Simulation summary

Within GGA-PBE, thallium antimony telluride [R-3m] is found to have a lattice constant a of 4.498 Å, a lattice constant c of 23.83 Å, a density of 6.937 g/cm³, a mean distance to the nearest neighbour of 3.195 Å and a shortest distance between two atoms of 3.115 Å. When it is measured, a = 4.425, c = 23.303 Å (diffraction) and the density is 7.26 g/cm³.